compound & symmetry & system & functional & result & measured \\
\hline
SrPt2 & Fd-3m & - & PBEsol & crystal density 13.60 g/cm^3; mean nearest-neighbor separation 2.900 angstrom; length of lattice vector a 7.757 angstrom; ⟨dNN⟩ (Pt site, 6-fold coordination) 2.743 angstrom & density 13.65 g/cm³ (Cu2Mg type (C15)), a = 7.777 Å (powder) \\
Hf2ZrGeO8 & Pmm2, #25 & - & PBEsol & crystal density 8.346 g/cm^3; mean nearest-neighbor separation 2.010 angstrom; length of lattice vector a 3.500 angstrom; cell parameter along the b axis 3.523 angstrom; cell length c 10.47 angstrom; ⟨dNN⟩ (Ge site, 4-fold coordination) 1.968 angstrom & - \\
H2TaBiS6 & R3, #146 & - & PBE+D3(BJ) & crystal density 5.624 g/cm^3; mean nearest-neighbor separation 2.013 angstrom; length of lattice vector a 6.116 angstrom; cell length c 15.98 angstrom; ⟨dNN⟩ (Bi site, 6-fold coordination) 2.775 angstrom & - \\
ordered AlSe0.5S0.5 & P2_1/m, #11 & - & PBE+D3(BJ) & crystal density 2.965 g/cm^3; mean nearest-neighbor separation 2.394 angstrom; length of lattice vector a 5.193 angstrom; cell parameter along the b axis 3.665 angstrom; cell length c 9.941 angstrom; conventional unit-cell parameter β 102.4 ° & - \\
Na3Cl2F & I4/mmm, #139 & - & PBEsol & crystal density 2.290 g/cm^3; mean nearest-neighbor separation 2.480 angstrom; length of lattice vector a 3.823 angstrom; cell length c 15.77 angstrom; d_avg (Na site to first-shell neighbours) 2.592 angstrom & - \\
aluminium nitride & P-6m2, #187 & initial structure: WC type & rVV10 & crystal density 3.728 g/cm^3; mean nearest-neighbor separation 2.095 angstrom; length of lattice vector a 2.852 angstrom; cell length c 2.592 angstrom; minimum Al–neighbor distance d_min 2.095 angstrom & AlN (P63mc): density 3.3 g/cm³ (ceramic, AlN > 97%) \\
Sn2VSe3Te3 & P3m1, #156 & - & PBE+D3(BJ) & crystal density 6.557 g/cm^3; mean nearest-neighbor separation 2.739 angstrom; length of lattice vector a 3.829 angstrom; cell length c 18.11 angstrom; ⟨dNN⟩ (Sn site, 6-fold coordination) 2.841 angstrom & - \\
InB2N2P & P3m1 & - & r²SCAN & crystal density 4.864 g/cm^3; mean nearest-neighbor separation 1.669 angstrom; length of lattice vector a 3.143 angstrom; cell length c 7.801 angstrom; ⟨dNN⟩ (In site, 3-fold coordination) 2.082 angstrom & - \\
Au5HI4 & I4/mmm & - & PBE+D3(BJ) & crystal density 8.130 g/cm^3; mean nearest-neighbor separation 2.301 angstrom; length of lattice vector a 11.90 angstrom & - \\
C3Si3N8 & Pm, #6 & - & PBEsol & crystal density 3.326 g/cm^3; mean nearest-neighbor separation 1.546 angstrom; length of lattice vector a 6.940 angstrom; cell parameter along the b axis 2.705 angstrom; cell length c 7.015 angstrom; conventional unit-cell parameter β 118.2 ° & - \\
TiPtS2Se2 & P2/m, #10 & - & PBE+D3(BJ) & crystal density 6.523 g/cm^3; mean nearest-neighbor separation 2.456 angstrom; length of lattice vector a 5.676 angstrom; cell parameter along the b axis 3.545 angstrom; cell length c 5.899 angstrom; conventional unit-cell parameter β 94.17 ° & - \\
Ga5InN6 & P3m1, #156 & - & r²SCAN & crystal density 6.258 g/cm^3; mean nearest-neighbor separation 1.957 angstrom; length of lattice vector a 3.241 angstrom; cell length c 15.97 angstrom; ⟨dNN⟩ (N site, 4-fold coordination) 1.990 angstrom & - \\
full-Heusler LiPd2Ge & - & - & PBE & crystal density 8.632 g/cm^3; mean nearest-neighbor separation 2.634 angstrom; length of lattice vector a 6.082 angstrom; ⟨dNN⟩ (Pd site, 8-fold coordination) 2.634 angstrom & a = 6.008 Å (Heusler L21, 300 K, powder XRD) \\
Sr2SnZrO6 & P4/mmm, #123 & - & PBEsol & crystal density 5.806 g/cm^3; mean nearest-neighbor separation 2.212 angstrom; length of lattice vector a 5.781 angstrom; cell length c 4.117 angstrom; ⟨dNN⟩ (Sn site, 6-fold coordination) 2.041 angstrom & - \\
bcc caesium & - & uniaxially strained by -1.6% along [001] & r²SCAN & crystal density 1.797 g/cm^3; mean nearest-neighbor separation 5.424 angstrom; d_min(Cs–first shell) 5.424 angstrom; longest Cs bond length in the first coordination shell 5.424 angstrom & unstrained Cs (bcc, Im-3m): density 1.88 g/cm³ (293 K) \\
Li2LaIn & Fm-3m, #225 & - & PBEsol & crystal density 5.119 g/cm^3; mean nearest-neighbor separation 3.044 angstrom; length of lattice vector a 7.029 angstrom; ⟨dNN⟩ (La site, 8-fold coordination) 3.044 angstrom & - \\
Ta2Mo2SSe7 & P3m1, #156 & - & rev-vdW-DF2 & crystal density 7.508 g/cm^3; mean nearest-neighbor separation 2.551 angstrom; length of lattice vector a 3.362 angstrom; ⟨dNN⟩ (Ta site, 6-fold coordination) 2.562 angstrom & - \\
bct indium metal & - & under biaxial strain of +3.6% in the (001) plane & PBE & crystal density 6.861 g/cm^3; mean nearest-neighbor separation 3.335 angstrom; out-of-plane strain normal to (001) -5.838 % & unstrained In (A6, I4/mmm): density 7.31 g/cm³ (298 K) \\
HfTa2O6 & P-3m1 & - & PBE & crystal density 11.12 g/cm^3; mean nearest-neighbor separation 2.153 angstrom; length of lattice vector a 3.625 angstrom; cell length c 8.352 angstrom; ⟨dNN⟩ (Ta site, 8-fold coordination) 2.168 angstrom & - \\
Zr3Ag3Zn2 & Pmm2, #25 & - & PBEsol & crystal density 8.401 g/cm^3; mean nearest-neighbor separation 2.826 angstrom; length of lattice vector a 4.826 angstrom; cell parameter along the b axis 5.692 angstrom; cell length c 5.239 angstrom; ⟨dNN⟩ (Zn site, 12-fold coordination) 2.933 angstrom & - \\
Cu6SeTe5 & Cm & - & PBEsol & crystal density 6.642 g/cm^3; mean nearest-neighbor separation 2.494 angstrom; length of lattice vector a 7.449 angstrom; cell parameter along the b axis 4.078 angstrom; cell length c 18.08 angstrom; conventional unit-cell parameter β 91.14 ° & - \\
NaKMnF4 & I4mm & - & PBEsol & crystal density 2.954 g/cm^3; mean nearest-neighbor separation 2.157 angstrom; length of lattice vector a 4.167 angstrom; cell length c 12.50 angstrom; ⟨dNN⟩ (Na site, 9-fold coordination) 2.779 angstrom & - \\
SnS2 & I-42d & - & PBE & crystal density 3.277 g/cm^3; mean nearest-neighbor separation 2.435 angstrom; length of lattice vector a 6.129 angstrom; cell length c 9.865 angstrom; ⟨dNN⟩ (Sn site, 4-fold coordination) 2.435 angstrom & SnS2 (P-3m1): density 4.6 g/cm³ (specific gravity relative to water) \\
InGa2BAs4 & P3m1 & - & PBE & crystal density 5.182 g/cm^3; mean nearest-neighbor separation 2.374 angstrom; length of lattice vector a 3.965 angstrom; cell length c 13.29 angstrom; d_avg (As site to first-shell neighbours) 2.437 angstrom & - \\